Calculated properties

ScVSi4 [F222] by PET-OMat-S (machine-learned potential) → energy of formation -0.35 eV per atom
TlGaSSe, neutral Tl-on-Ga antisite in a sheet, 36-atom cell by SCAN (remark: doubtful) → electron affinity 4.94 eV
orthorhombic SbSeI [Pnma, no. 62] by HSE06@PBE → theoretical band gap 1.94 eV [measured: band gap = 1.71 eV]
cubic WTa [Pm-3m, no. 221] by EAM (force field) → energy of mixing from W and Ta in the Im-3m structure 8.893 meV/atom
rock-salt BaS(001) slab [Fm-3m, no. 225], 9.6-Å-thick slab by HSE06@PBE → theoretical band gap 3.11 eV [measured: bulk BaS (NaCl type, Fm-3m): band gap = 3.81 eV (single crystal, 2 K, indirect, X conduction band to Gamma valence band)]
GaAl3Sb2As2 [Pm], neutral Al vacancy (site 3 of 3), 32-atom cell by r2SCAN (remark: doubtful: the moment doesn't fit the electron count, so bands are partly filled on this k-mesh) → theoretical widest gap near the Fermi level 0.362 eV, theoretical gap between filled and empty levels 0.000 eV
D023 Al₃Hf [I4/mmm, no. 139] by r2SCAN → volume 16.8 Å³ per atom
NiWO4 [P2/c], (001) surface, 7.4 Å film by SevenNet-l3i5 (machine-learned potential) → surface energy 1.25 J/m²
monoclinic BiNa₂SbO₄ [C2, no. 5] by PBE → mean distance from Bi to its 4 nearest neighbours 2.249 Å, mean distance from Sb to its 4 nearest neighbours 2.121 Å
tetragonal Ga₄Sr [I4/mmm, no. 139], Cd_Ga (4-fold site), x_Cd = 12.5% by PBEsol → lattice constant a 4.400 Å, lattice constant c 10.87 Å
cubic Os₂BeSi(110) slab [Fm-3m, no. 225], 8.1-Å-thick slab by revPBE (remark: doubtful: it includes the strain energy of another functional's geometry) → surface energy 2.16 J/m²
SrFe2As2 [I4/mmm] by PBEsol → volume 17.4 Å³ per atom [measured: volume = 19.04 Å³/atom (diffraction)]
thortveitite (Sc₂Si₂O₇) [C2/m, no. 12], (110) slab, 10.2-Å-thick slab by PBE → mean distance to the nearest neighbour 1.721 Å, distance between the film's outermost nuclei 9.326 Å, shortest distance between two atoms 1.622 Å
BiPb, slab model of the (001) surface, approx. thickness 13 Å, Cd instead of the outermost Pb by PBEsol → mean distance to the nearest neighbour 3.025 Å, height between the outermost atoms 9.350 Å, distance from a replaced site to the nearest atom of the rest of the film 2.947 Å
monoclinic Al₆P₃As₂Sb(100) slab [C2, no. 5], 12.0-Å-thick slab by PBE → electron affinity 4.40 eV
trigonal AlIn₂P₂As [P3m1, no. 156] by PBE → energy of formation -0.33 eV per atom